Simulation summary

- Hf8Sn7GeO32(010) slab [Fmmm, no. 69]: r2SCAN meta-GGA surface formation energy 1.24 J/m²
- Y4ZrN5 [I4/m, no. 87]: r2SCAN meta-GGA (remark: 100% if the elements aren't told apart) area fraction of the dominant facet family in the Wulff shape 66 %
- K2Pd2Sn [P-3m1, no. 164]: r2SCAN meta-GGA formation energy -0.34 eV/atom
- wolframite-type ferrous tungstate: HSE06 hybrid DFT formation energy -2.00 eV/atom; vs observed: formation enthalpy -1184 kJ/mol (298 K)
- gallium sesquitelluride [Imm2, no. 44]: the study of doping limits (r²SCAN, against HSE06's band edges) VBM-referenced Fermi energy at the hole-doping limit -0.52 eV, n-type pinning energy below the CBM 0.27 eV, min(n-type doping limit below CBM, p-type doping limit above VBM) -0.52 eV
- chalcopyrite silver aluminum diselenide [I-42d, no. 122]: HSE06 hybrid DFT computed lowest direct bandgap 2.34 eV, computed fundamental gap including spin–orbit effects 2.29 eV; vs observed: band gap 2.7 eV (powder, diffuse reflectance), band gap 2.55 eV (chalcopyrite)
- HfTi2O6 [C2/m]: r2SCAN meta-GGA elastic shear modulus 78 GPa, Young's modulus 203 GPa
- inverse perovskite Ti3InC(100) slab: r2SCAN meta-GGA DFT-r2SCAN adsorption energy of atomic fluorine -2.51 eV
- ordered TiGe0.5Si0.5 [P2_1/m, no. 11], dilute limit of Zn doping: r2SCAN meta-GGA E_sol(Zn) 0.64 eV, heat of solution of zinc at its solubility limit 0.64 eV, volume change per Zn solute atom 0.0 Å³
- ZnAl2GeN4(110) slab [Pmn2_1, no. 31]: r²SCAN+rVV10 surface formation energy 2.25 J/m²
- rhombohedral ferric fluoride: r²SCAN+U largest atom-resolved magnetic moment 4.08 Bohr magnetons, saturation magnetisation μ_0M_s 0.00 T, lowest energy among non-FM spin configurations, referenced to FM -135 meV per magnetic atom; vs observed: ordered moment 4.45 μB (rhombohedral, for Fe, neutron diffraction), saturation magnetisation 0.004 T (300 K, weak net moment of antiferromagnet)
- Al2Ge2O7 [C2/c, no. 15]: r2SCAN meta-GGA volume 11.5 A^3/atom; vs observed: volume 11.39 Å³/atom (diffraction)
- CsB3O5 [P212121], (100) surface: r2SCAN meta-GGA (remark: perhaps lowered by a distortion) surface formation energy 0.47 J/m²
- Cs2MnS2 [Ibam]: r2SCAN meta-GGA computed energy gap 2.66 eV
- CaCu9Ga4 [I4/mcm]: r2SCAN meta-GGA elastic shear modulus 26 GPa, Young's modulus 73 GPa
- Nd3Ir [Pnma], (031) surface: r2SCAN meta-GGA E_vac − E_F 3.08 eV
- Os3Pt [I4/mmm]: r2SCAN meta-GGA volume 14.3 A^3/atom
- Cu2ZnSnTe2S2 [C2]: r²SCAN+rVV10 computed energy gap 0.23 eV
- NiAuSn2 [P-3m1]: DFT-LDA incompressibility 124 GPa
- ThTaN3 [Pm-3m]: r²SCAN+rVV10 magnetization M 0.00 Bohr magnetons per atom
- HoCrO4Cl [C2/m]: DD-r²SCANH (remark: 4f levels left out) E_g^dir − E_g (DD-r2SCANH) 0.36 eV
- Pb4Hf3TeO13 [R3m, no. 160]: r2SCAN meta-GGA volume 14.6 A^3/atom
- YbB12 [Fm-3m]: r²SCAN+rVV10 volume 8.0 A^3/atom; vs observed: volume 7.98 Å³/atom (100 K, diffraction)
- PdAs2O6 [P-31m]: DFT (PBEsol) mass density 6.18 g/cc
- TiV3C2As2 [P3m1, no. 156]: r2SCAN meta-GGA mass density 6.42 g/cc, decomposition energy (negative if stable) 0 meV atom⁻¹, cohesive energy per atom 5.69 eV/atom, D(E_F) 0.32 per eV per atom
- Zr3Bi2Te [P6_3/mmc, no. 194]: r²SCAN+rVV10 volume 26.1 A^3/atom
- Cu3PSe2S2 [Pmn2_1, no. 31], Bi replacing Se: the study of a defect (r²SCAN, against HSE06's band edges) defect formation energy for a midgap Fermi level, minimized over the allowed atomic chemical potentials 2.29 eV
- Mn2RhSn3(001) slab [Cmmm, no. 65]: the study of adsorption in BEEF-vdW (on RPBE's structures) BEEF-vdW ensemble spread of the O* binding energy 0.21 eV
- NaTl3Se4 [P2/c], (10-1) surface: r²SCAN+rVV10 surface formation energy 0.35 J/m²
- LuAlSi [Cmcm, no. 63]: r2SCAN meta-GGA magnetization M 0.00 Bohr magnetons per atom
- YSc3P4(201) slab [Cmmm, no. 65]: r²SCAN+rVV10 surface formation energy 0.97 J/m²
- La3N2 [P-3m1]: r²SCAN+D4 mass density 6.40 g/cc, decomposition energy (negative if stable) 7 meV atom⁻¹, D(E_F) 0.47 per eV per atom